Calculated properties

Measurements on MgO2 (Pa-3) find an optical gap of 4.41 eV (nanostructure, UV-Vis absorption). We ran HSE06 hybrid DFT on cubic magnesium peroxide and found that its calculated band gap E_g is 6.38 eV. When Ba7Ca8SnO16 (Pmc21) is calculated with r²SCAN0, the calculated band gap E_g is 4.14 eV.